First-principles data

Task: estimate the HSE result for HgZnCd3SeTe4 in Pm.
Answer: calculated VBM–CBM gap 1.08 eV

Q: What does HSE give for the (10-10) surface of LaIr2PdAl4 in R-3m (3.7 Å film)?
A: The calculated VBM–CBM gap is 0.00 eV.

Task: estimate the GGA-PBEsol result for VCaAs2O8 in C2/m.
Answer: calculated VBM–CBM gap 0.00 eV

Experiment gives bulk SrP2 (P21/c) a band gap of 1.3 eV (UV-vis spectroscopy).
Q: What does vdW-DF3-opt2 give for the (001) surface of strontium phosphide (SrP2) in P2_1/c (11.9 Å thick layer) (remark: doubtful: the cells may differ in a second way, such as a distortion that only some of them made, so their differences needn't come from the stated change)?
A: The calculated VBM–CBM gap is 0.00 eV.

Q: What does HSE give for the (110) surface of Sc2Zr2Ag in I4/mmm (6.7 Å film)?
A: The calculated VBM–CBM gap is 0.00 eV.

Q: What does r²SCAN give for the (10-10) surface of delta-Pd2Al3 in P-3m1 (14.6 Å film)?
A: The calculated VBM–CBM gap is 0.00 eV.

Task: estimate the HSEsol result for SnGe4Si in I-4m2.
Answer: calculated VBM–CBM gap 0.55 eV

Q: What does PBEsol+DMFT give for the (010) surface of FePt3Cu2 intermetallic in Cmmm (5.8 Å thick layer)?
A: The calculated VBM–CBM gap is 0.00 eV.